Computed values

Crystal	Symmetry	Functional	Remark	Highest optical phonon frequency at Γ [1/cm]	experiment
MoP (molybdenum phosphide)	#194	GGA-PBEsol	without LO-TO splitting	458	MoP (P-6m2): highest zone-centre phonon 409 cm⁻¹ (single crystal, Raman at room temperature)